Simulation summary

[HSE06 hybrid DFT] Rb2UPoO6 (Fm-3m): calculated least direct gap = 3.04 eV
[r2SCAN meta-GGA] tetragonal CsAuI3 (I4/mmm): volume = 42.8 Å³ per atom; vs experimental value: volume = 41.49 Å³/atom (297 K, diffraction)
[r2SCAN meta-GGA] LiAlSi2N4 (I-4): formation energy = -1.36 eV per atom
[HSE06 hybrid DFT] MgGa2S4 (magnesium thiogallate) (I-4): calculated band gap = 3.97 eV
[HSE06 hybrid DFT] PbLu2F8 (C2/m): calculated least direct gap = 7.47 eV
[r2SCAN meta-GGA] Ca2Ag3Zn14 (R-3m): calculated band gap = 0.00 eV
[r2SCAN meta-GGA] MgZrCu2 (Fm-3m): volume = 16.0 Å³ per atom
[GGA-PBE] MgTa2Rh4Ir4 (P4/mmm): density = 14.92 g/cm³, energy above competing phases = 190 meV/atom, cohesive energy = 6.74 eV/atom, states at Fermi level = 0.80 per eV per atom
[r2SCAN meta-GGA] Li2ClF (P4/mmm): bulk modulus = 45 GPa
[r²SCAN+rVV10] AgBiSeI2 (Cmcm): volume = 30.7 Å³ per atom
[HSEsol] Mg2SiSe4 (Pmn2_1): formation energy = -1.01 eV per atom
[r2SCAN meta-GGA] Ca3Mn2CoSi3 (C2/m): density = 3.44 g/cm³, energy above competing phases = 68 meV/atom, cohesive energy = 3.96 eV/atom, states at Fermi level = 0.26 per eV per atom
[PBEsol, Reuss's bound at 300 K] PbLu2Se4 (Cmc2_1): Reuss bulk modulus at 300 K by PBEsol = 51.6 GPa
[an optimally tuned hybrid (PBE-based)] Cs2Se (cesium selenide) (Fm-3m): tuned share of exact exchange at short range = 37.9 %, spread of the Wannier function that it's tuned on = 3.15 Å²
[r2SCAN meta-GGA] MgCr3VS8 (R3m): density = 3.31 g/cm³, energy above competing phases = 42 meV/atom, cohesive energy = 4.19 eV/atom
[r²SCAN+rVV10] Bi2Mn3Se6 (C222): magnetic moment = 0.45 μB per atom
[r²SCAN+rVV10] PdBrCl (P21/m): magnetic moment = 0.00 μB per atom
[r2SCAN meta-GGA] SrRuP (P4/nmm), no spin: formation energy = -0.95 eV per atom
[r2SCAN meta-GGA] TiNi6Si (Fm-3m): density = 8.17 g/cm³, cohesive energy = 5.06 eV/atom, states at Fermi level = 0.252 per eV per atom
[r2SCAN meta-GGA] Y2ZrBe4S (R-3m): bulk modulus = 96 GPa
[r2SCAN meta-GGA] Pb2MnHfO6 (Fm-3m): magnetisation = 0.00 T
[r2SCAN meta-GGA] RbOH (rubidium hydroxide) (Amm2): volume = 16.3 Å³ per atom
[r2SCAN meta-GGA] Hf3Co4Si4 (Immm), no spin: shear modulus = 120 GPa, Young's modulus = 299 GPa
[r2SCAN meta-GGA] NaLaS2 (P-3m1): calculated band gap = 2.90 eV